DFT results

## Zr2Ni in I4/mcm, +1.2% biaxial strain in the (001) plane
DFT-LDA results
lattice constant a: 6.444 Å
cell parameter along the c axis: 5.025 Å
mass density: 7.676 g/cm^3
mean nearest-neighbor separation: 2.652 Å
smallest first-neighbour distance of zirconium: 2.721 Å
longest Zr–X distance (X = first-shell neighbor): 3.414 Å
lab value: unstrained Zr2Ni (I4/mcm): density 7.234 g/cm³ (single crystal, 293 K); unstrained Zr2Ni (I4/mcm): a = 6.477, c = 5.241 Å (diffraction)

## ThSi2 in I4/mmm
r2SCAN meta-GGA results
E_form: -0.24 eV/atom
lab value: ThSi2 (I41/amd): formation enthalpy -166.8 kJ/mol (298 K, direct synthesis calorimetry)

## fluorite-type PtSn2 in Fm-3m, no. 225
r2SCAN meta-GGA results
DOS within ~0.2 eV of EF: 0.314 states/eV per atom
avg. Fermi velocity vF: 9.351 10⁵ m/s

## Hg6S3SeTe2 in P3m1, no. 156
Stillinger-Weber (force field) results
lowest zone-center optical phonon frequency (negative if imaginary): 21.28 1/cm

## Li2BiNbO6 in R3, no. 146
DFT (PBEsol) results
E_form: -1.97 eV/atom

## CdHgZr2S6 in R32, no. 155, (0001) in-plane biaxial strain of -1.6%
PBE0@PBE results
calculated Eg^dir: 2.980 eV

## KBe2BO3F2 in R-3c
HSE06 hybrid DFT results
calculated band gap Eg: 8.06 eV
lab value: KBe2BO3F2 (R32): optical gap 8.45 eV (UV absorption edge)

## Li2TaNbO6 in R-3, no. 148
DFT (PBEsol) results
CBM effective mass: 0.60 m₀

## HfSnSi2O8 in I-4m2, no. 119
DFT (PBE) results
lowest zone-center optical phonon frequency (negative if imaginary): 142.3 1/cm

## Ge3Si3N8 in P-6, no. 174, uniaxial [0001] strain of -2%
HSE06@PBE results
calculated Eg^dir: 4.399 eV

## Ta4WN5 in P-6m2, -2% uniaxial strain along [0001]
DFT (PBEsol) results
DOS within ~0.2 eV of EF: 0.206 states/eV per atom
energy relative to the unstrained structure: 9.774 meV/atom
applied uniaxial stress (σ > 0 for tension): -15.11 GPa

## HfSnS4 in P-3m1, no. 164, +2.4% biaxial strain in (0001), no Poisson relaxation
r2SCAN meta-GGA results
calculated band gap Eg: 1.24 eV

## W3Ni2Al4 in C222, no. 21, at a pressure of 5 GPa
DFT (PBEsol) results
lattice constant a: 4.671 Å
unit cell dimension b: 7.989 Å
cell parameter along the c axis: 6.621 Å
mass density: 10.44 g/cm^3
mean nearest-neighbor separation: 2.514 Å
smallest first-neighbour distance of tungsten: 2.485 Å

## Zn3SO2 in Cmc21, no. 36, (001) in-plane biaxial strain of +0.5%
HSE06@PBE results
calculated Eg^dir: 2.651 eV

## PdCo7Si4 in Pmm2, no. 25
DFT (PBEsol) results
E_form: -0.44 eV/atom

## Y3Al5N8 in Cm, no. 8
PET-OMat-S (machine-learned potential) results
remark: without LO-TO splitting
highest-frequency Γ mode without LO–TO splitting: 810 1/cm